Simulation summary

- tetragonal AgGaSnSe4 (No. 82), (213)-oriented surface: r2SCAN+rVV10 surface energy σ 0.62 J m⁻²
- rhombohedral Ba2Pt (No. 166): r²SCAN calculated bandgap 0.00 eV
- monoclinic HfNb6Mo2 (No. 12), (40-1)-oriented surface: r²SCAN vacuum work function 3.75 eV
- tetragonal SrRhBi2 (No. 129): r2SCAN+rVV10 (remark: the magnetic order is undecided) energy of the lowest non-ferromagnetic order relative to the ferromagnetic state 0.0 meV per magnetic atom
- cubic Li2IrGa (No. 216): the RPA on formation and cohesion (on r2SCAN's orbitals) random-phase-approximation (RPA) formation energy -0.40 eV/atom, RPA cohesive energy 3.60 eV/atom
- trigonal CsK2Sc(PO4)2 (No. 164): HSE06 calculated bandgap 6.18 eV
- Ag3Cd2In3Se8 (P-4): r2SCAN+rVV10 formation energy per atom -0.55 eV/atom
- BiAsTeSe2 (R3m): optB86b-vdW calculated density 6.85 g cm⁻³, signed distance to the hull of all other phases (positive above) 5 meV per atom
- Pd3P2S8 (P-3m1): G0W0 with the Bethe-Salpeter equation (from r2SCAN) lowest direct excitonic transition energy from G₀W₀ and the Bethe–Salpeter equation 2.33 eV, calculated binding energy of the exciton associated with the optical gap 0.41 eV
- rhombohedral LiGdTe2 (No. 166): r2SCAN+rVV10 volume per atom 28.9 Å3/atom
- wurtzstannite Cu2CdGeS4: r²SCAN volume per atom 19.8 Å3/atom [measured: volume = 19.85 Å³/atom (diffraction)]
- orthorhombic NiGaSn (No. 64): r²SCAN bulk modulus 110 GPa
- perovskite SrCeO3, v_Sr^0 defect: r²SCAN net magnetic moment of the vacancy supercell relative to the pristine supercell 0.00 Bohr magnetons
- MgZn3S4 (P-43m): a hybrid's calculation of manganese's light (HSE06 ΔSCF on r2SCAN+U's structure, scaled to measurement) Mn²⁺ emission energy 2.14 eV
- Ho2Ge2O7 (Fd-3m): HSE06 (remark: 4f levels left out) calculated bandgap 5.26 eV
- Zr36TaGe17N18 (P-6m2): GGA-PBEsol volume per atom 15.5 Å3/atom
- ScCu2Zn (P63/mmc): r²SCAN formation energy per atom -0.28 eV/atom
- cubic ZrW2O8 (No. 198), (210)-oriented surface: r2SCAN+rVV10 (remark: a learned potential puts a cut that couldn't be used 0.22 J/m² lower) CBM depth below vacuum (semi-local functional) 4.44 eV, ionization potential (semilocal DFT) 8.60 eV
- tetragonal Sr5Bi3O (No. 140): r2SCAN+rVV10 net spin moment 0.00 Bohr magnetons per atom
- orthorhombic Rb2HgSe2 (No. 55): QSGW with the vertex vertex-corrected QSGW band gap 3.78 eV, vertex-corrected QSGW direct band gap 3.78 eV
- Cu8Ag (I4/mmm), (110) surface: r²SCAN surface energy σ 1.51 J m⁻²
- monoclinic PtIn (No. 12), (51-1)-oriented surface: r²SCAN vacuum work function 4.58 eV
- monoclinic Ag8In7HfTe8Se8 (No. 5), (021)-oriented surface: r2SCAN+rVV10 surface energy σ 0.37 J m⁻²
- Ca5Ta4O15 (P-3c1): r²SCAN volume per atom 12.4 Å3/atom